Calculated properties

Calculations on Sr2RuNbO6 (P4/mmm) (+2% uniaxial strain along [110], other dimensions held) with DFT (PBE) yield a magnetic moment of 0.12 μB per atom.

With MS2, we obtain for tetragonal Fe2MnNi9 (P4/mmm) a magnetic moment of 1.39 μB per atom.

Calculations on TiCo2Ni (R-3m) with DFT (PBE) yield a magnetic moment of 0.44 μB per atom.

With DFT (PBEsol), we obtain for orthorhombic CdFeOTe (Cmmm) a magnetic moment of 0.00 μB per atom.

With PBE+rVV10L, we obtain for trigonal S2Se2VW (P3m1) (ε_biax = +2% in the (0001) plane) a magnetic moment of 0.14 μB per atom.

With r2SCAN meta-GGA, we obtain for CoZn5O6 (Cm) (remark: not the ground state) a magnetic moment of 0.25 μB per atom.

Calculations on hexagonal CoIr (P6_3/mmc) (ε_biax = +3.6% in the (0001) plane) with DFT (PBEsol) (remark: not the ground state) yield a magnetic moment of 1.08 μB per atom.

Calculations on rocksalt vanadium(II) oxide (Fm-3m) (fixed VN cell) with DFT (PBEsol) yield a magnetic moment of 0.00 μB per atom.

With DFT (PBE), we obtain for MgCuAl4O8 (F-43m) a magnetic moment of 0.07 μB per atom.

With DFT-LDA, we obtain for monoclinic LiMoO8P2 (P2_1/c) (uniaxially strained by -1.5% along [100]) a magnetic moment of 0.08 μB per atom.

With DFT (PBE), we obtain for CsCl-type CoFe a magnetic moment of 2.26 μB per atom. As measured, it has a saturation moment per atom of 2.4 μB (nearly complete atomic order).

Calculations on a two-dimensional (2D) nanosheet of manganous iodide with PBEsol+U yield a magnetic moment of 1.67 μB per atom.

With vdW-DF-cx, we obtain for orthorhombic NbO4V (Cmmm) (ε_biax = +2% in the (010) plane) a magnetic moment of 0.31 μB per atom.

With DFT-LDA, we obtain for a sheet of VNbSe4 (remark: doubtful) a magnetic moment of 0.05 μB per atom.

Calculations on tetragonal Fe3Mn (P4/mmm) with r2SCAN meta-GGA yield a magnetic moment of 2.91 μB per atom.

Calculations on rhombohedral Cr4MgO8 (R-3m) with DFT (PBEsol) yield a magnetic moment of 0.77 μB per atom.

With DFT-LDA, we obtain for RhNiCu (I4mm) a magnetic moment of 0.00 μB per atom.

Calculations on L12 Ni3Fe (Pm-3m) (at 7.5 GPa) with DFT (PBEsol) yield a magnetic moment of 1.16 μB per atom. As measured, Fe0.25Ni0.75 (Pm-3m) at ambient pressure has a saturation moment per atom of 1.22 μB (single crystal, 300 K, atomically ordered, volume magnetization).

With DFT (PBEsol), we obtain for cubic monostrontium ruthenate (remark: not the ground state) a magnetic moment of 0.37 μB per atom. Experiment gives SrRuO3 (orthorhombic distorted perovskite (GdFeO3 type), Pnma) a saturation moment per atom of 0.28 μB (high-field magnetization).

Calculations on monoclinic FeLiO8S2 (C2/m) (pressurized to 2 GPa) with SCAN yield a magnetic moment of 0.42 μB per atom.

Calculations on cubic MnO6Pb2Ti (Fm-3m) with TPSS (remark: not the ground state) yield a magnetic moment of 0.30 μB per atom.

With DFT (PBE), we obtain for Pb2TiTaO6 (P4/mmm) (+1.6% uniaxial strain along [110], other dimensions held) (remark: doubtful) a magnetic moment of 0.06 μB per atom.

With DFT (PBEsol), we obtain for tetragonal Co3Rh3TaW (P-4m2) a magnetic moment of 0.02 μB per atom.

Calculations on cubic AuCr4InS8 (F-43m) (ferromagnetic) with r2SCAN meta-GGA yield a magnetic moment of 0.86 μB per atom.